Computed values

| formula | space group | case | functional | remark | result | experiment |
|---|---|---|---|---|---|---|
| W₂MoS₃Se₃ | - | isolated sheet | PBEsol | doubtful | valence band maximum below the vacuum level 5.36 eV | - |
| thenardite (sodium sulfate) | - | (001) slab, film thickness 15.4 Å | PBE | doubtful: it includes the strain energy of another functional's geometry | surface formation energy 0.27 J/m² | - |
| Zr3O | P6322 | - | SCAN | - | density of states within about 0.4 eV of the Fermi energy 0.645 states/eV per atom | - |
| MoPt2-type VPt₂ (100) | - | film thickness 9.6 Å | PBE | - | density of states within about 0.2 eV of the Fermi energy 0.959 states/eV per atom | - |
| Zr₃Mo₃Si₂ | R32 | -2% biaxial epitaxial strain on (0001), i.e. {111} referred to the cubic parent cell | PBEsol | - | cell parameter a 7.100 Å; lattice constant c 8.925 Å | - |
| W₃MoSe₆Te₂ | P3m1 | - | rev-vdW-DF2 | - | cell parameter a 3.360 Å; lattice constant c 26.65 Å | - |
| vacancy-ordered double perovskite rubidium hexabromotellurate | - | - | r2SCAN | - | calculated largest energy gap near the Fermi level 2.145 eV; calculated energy separation between the highest filled and lowest empty states 2.145 eV | optical gap 2.0 eV (300 K, diffuse reflectance) |
| CdI2-type tin diselenide | - | isolated sheet, thickness 1 layer | PBE+D3 | - | calculated smallest direct gap 1.123 eV | bulk SnSe2 (CdI2 type, P-3m1): smallest direct gap 1.62 eV (single crystal, 300 K, forbidden direct transitions, optical absorption edge) |
| SnGe₄Si (010) | Imm2 | H-capped slab of thickness 8.2 Å | HSE06 | - | calculated energy gap 1.51 eV | - |
| β-GaS | P63/mmc | sheet, 4 layers | LDA | - | valence band maximum below the vacuum level 5.89 eV | GaS (P63/mmc): ionisation energy 6.5 eV (ultraviolet photoemission in ultrahigh vacuum) |
| LiSn (110) | P2/m | film thickness 8.1 Å | PBE | - | work function φ 3.97 eV | - |
| NiO | Fm-3m | (001) surface, 4.1 Å film | PBEsol | not the ground state; doubtful | net magnetic moment μ 0.80 μ_B/atom | - |
| ScVB2 | P21/m | (010) surface, 6.1 Å film | PBEsol | - | average nearest-neighbor distance 1.992 Å; height difference between the highest and lowest nuclei in the film 5.157 Å; minimum interatomic distance 1.696 Å | - |
| HfZrSe₄ | C2/m | - | PET-MAD-S 1.6+D3(BJ) (machine-learned potential) | - | formation energy from the elements -1.56 eV atom⁻¹ | - |
| layered hexagonal aluminum nitride | - | - | HSE06@PBE | - | calculated smallest direct gap 4.467 eV | AlN (F-43m): smallest direct gap 5.93 eV (film, spectroscopic ellipsometry) |
| CdSnF₆ | R-3 | substitutional gallium on the tin site (Ga_Sn), 1-in-4 doping, with +3% equibiaxial strain parallel to (0001) | r2SCAN | - | calculated largest energy gap near the Fermi level 4.456 eV; calculated energy separation between the highest filled and lowest empty states 0.000 eV | - |
| chalcopyrite silver gallium sulfide (110) | I-42d | film thickness 4.1 Å | PBE | - | valence band maximum below the vacuum level 6.29 eV | - |
| MoB4 | Immm | (110) surface, 10.2 Å film | PBE | - | density of states within about 0.2 eV of the Fermi energy 0.247 states/eV per atom | - |
| TaNbO₅ | Pm | neutral interstitial niobium (Nbᵢ), 28-atom supercell, +1% in-plane biaxial strain, (001)-oriented in the ordered crystal's frame, pure-element reservoirs | SevenNet-l3i5 (machine-learned potential) | - | E_f 1.54 eV | - |
| Y₂Sc₂InN₅ (100) | C2/m | film thickness 19.2 Å | HSE06 | - | calculated smallest direct gap 1.050 eV | - |
| GaAl₃O₆ | R3 | neutral oxygen-site vacancy (V_O) (site 1 of 2), 40-atom supercell, referenced to the pure elements | PBEsol | - | E_f 5.57 eV | - |
| InGaSe₃ | R3m | isolated sheet, 2-layer | PBE+D3(BJ) | - | average nearest-neighbor distance 2.511 Å; thickness d from the bottommost to the topmost atom 16.12 Å; mean layer spacing 9.587 Å | - |
| GaTeCl | Pnnm | sheet, 3 layers | r2SCAN+D3(BJ)-ATM | - | orientationally averaged effective hole mass (harmonic average) 0.328 m0 | - |
| WMoS₄ | P-6m2 | substitutional selenium on the sulfur site (Se_S) (next to 3 W), 1/16 substitution | HSE06 | - | calculated largest energy gap near the Fermi level 1.357 eV; calculated energy separation between the highest filled and lowest empty states 1.357 eV | undoped WMoS4 (alloy, P63/mmc): band gap 1.4 eV (photoluminescence at ambient conditions) |
| GaAlO₃ | R-3 | neutral gallium-site vacancy (V_Ga), 40-atom supercell, referenced to the pure elements | SevenNet-l3i5+D3(BJ) (machine-learned potential) | - | E_f 8.94 eV | - |
| CoCuAl₂ (010) | Cmmm | film thickness 5.6 Å | EAM (force field) | - | surface formation energy 1.27 J/m² | - |
| Ga₂BAl₃N₆ | P31m | - | PBEsol | - | orientationally averaged effective hole mass (harmonic average) 0.588 m0; highest Γ-point phonon frequency of the simulation cell 821.0 cm⁻¹; enthalpy of mixing ΔH_mix from the P3m1 end members GaAlN₂ and BAlN₂ -42.56 meV/atom | - |
| Sb₂Se₂Te | R3m | isolated sheet, 3-layer | LDA | doubtful | valence band maximum below the vacuum level 4.66 eV | - |
| CsCl-type cobalt monosilicide (110) | Pm-3m | film thickness 7.8 Å | PBEsol | - | density of states within about 0.2 eV of the Fermi energy 0.683 states/eV per atom; spin polarization ratio near the Fermi energy 0.51 %; largest on-site spin moment 0.229 μ_B | - |
| Heusler VMn₂Al (110) | Fm-3m | film thickness 4.1 Å | r2SCAN | doubtful | density of states within about 0.2 eV of the Fermi energy 0.828 states/eV per atom; spin polarization ratio near the Fermi energy -38.72 %; largest on-site spin moment 3.415 μ_B | - |
| GeSc2Te4 | I-4m2 | - | PBEsol | doubtful: the gap is so narrow that the bands may be crossed or inverted | calculated energy gap 0.07 eV | - |
| cobalt carbonate | R-3c | - | PBEsol | - | largest on-site spin moment 2.503 μ_B | - |